{"formula": "NiPd3In2", "sg": "P-3m1", "xc": "HISS", "lowest optical phonon at the zone centre (negative if imaginary) [cm⁻¹]": 67.88}
{"formula": "ordered Sc0.5In0.25Al0.25N", "sg": "Cmmm, no. 65", "case": "(100)-plane biaxial strain: -3%", "xc": "r2SCAN", "calculated smallest direct gap [eV]": 1.103}
{"formula": "monoclinic Ba2BiO6Sb", "case": "uniaxial strain ∥ [100]: +1%", "xc": "BLYP+D3", "volume [Å³/atom]": 17, "experiment": "unstrained Ba2BiO6Sb (C2/m): volume 15.54 Å³/atom (diffraction)"}
{"formula": "Br3ClCsInRb2", "sg": "Pm, no. 6", "xc": "r²SCAN+rVV10", "remark": "doubtful", "hole mass (harmonic mean over directions) [m_e]": 2.192}
{"formula": "ordered In0.25Al0.75As", "sg": "Pm, no. 6", "xc": "PBE0@PBE", "calculated smallest direct gap [eV]": 2.693}
{"formula": "HfPtS5SeSn", "sg": "P1, no. 1", "xc": "vdW-DF-cx", "remark": "doubtful", "hole mass (harmonic mean over directions) [m_e]": 1.195}
{"formula": "AlGa2", "sg": "P4/mmm, no. 123", "xc": "SCAN", "calculated band gap [eV]": 0.0}
{"formula": "FeZnZr2", "sg": "P4/mmm, no. 123", "xc": "optB88-vdW", "density of states within about 0.2 eV of the Fermi level [states/eV per atom]": 0.679, "mean Fermi velocity [10⁵ m/s]": 3.194, "spin polarisation near the Fermi level [%]": 20.67, "largest spin moment on one atom [μB]": 0.786}
{"formula": "Ag2CaSi2", "sg": "I4/mmm, no. 139", "xc": "PBEsol", "density of states within about 0.2 eV of the Fermi level [states/eV per atom]": 0.271, "Drude plasma energy (mean over directions) [eV]": 5.525, "Drude plasma energy (in the basal plane) [eV]": 5.150, "Drude plasma energy (along c) [eV]": 6.207, "resistivity times mean free path, ρλ (mean over directions) [10⁻¹⁶ Ω m²]": 14.62, "resistivity times mean free path, ρλ (in the basal plane) [10⁻¹⁶ Ω m²]": 16.81}
{"formula": "Heusler MnCo2Si", "sg": "Fm-3m", "case": "+1.5% biaxial strain in the (110) plane", "xc": "v2-sregTM", "magnetic moment [μB/atom]": 1.2, "experiment": "unstrained MnCo2Si (Fm-3m): saturation moment per atom 1.27 μB"}
{"formula": "ordered Sn0.25Ge0.625Si0.125", "sg": "R3m, no. 160", "xc": "PET-MAD-S 1.6 (machine-learned potential)", "remark": "without LO-TO splitting", "highest zone-center phonon [cm-1]": 353}
{"formula": "ordered CdS0.6Se0.2Te0.2", "sg": "R3m, no. 160", "xc": "r²SCAN+D3(BJ)-ATM", "formation energy [eV/atom]": -0.7}